Calculated properties

| Crystal | Space group | System | Theory | Remark | Result | measured |
|---|---|---|---|---|---|---|
| Cd2ZnSeTe2 | P3m1 | +0.75% biaxial strain in the (0001) plane | GGA-PBEsol | without LO-TO splitting | ω_max(Γ) 189 1/cm | - |
| MoRu2Al | Fm-3m | - | GGA-PBEsol | - | density ρ 9.742 g/cm^3; mean nearest-neighbor separation 2.620 Å; lattice parameter a 6.052 Å; average Mo-site bond length (8 nearest neighbors) 2.620 Å | - |
| AgInO8W2 | P2/c | -1.6% equibiaxial strain in (001) | GGA-PBEsol | - | calculated minimum direct energy gap 1.843 eV | AgInO8W2 (P2/c): band gap 3.12 eV (nanostructure, UV-vis diffuse reflectance) |
| Cu3LaMg2Ni6 | P6_3/mmc | - | GGA-PBE | - | lattice parameter a 4.983 Å; unit cell dimension c 15.77 Å | - |
| CaCdMg2Se4 | Cm | +3% biaxial (001) strain at constant perpendicular cell length | HSE06@PBE | - | calculated band gap E_g 2.55 eV | - |
| Cd4TeSSe2 | P3m1 | -1.5% biaxial strain in the (0001) plane | GGA-PBEsol | - | perpendicular strain ε_⊥ along the (0001) normal 1.394 % | - |
| Co5Fe2Pt3 | P3m1 | - | EAM (force field) | - | atomic volume 12.5 Å³/atom | - |
| O2Sn | P4_2/nmc | - | r²SCAN | doubtful: two programs disagree under PBEsol | hole effective mass (harmonic mean over directions) 1.079 m₀ | - |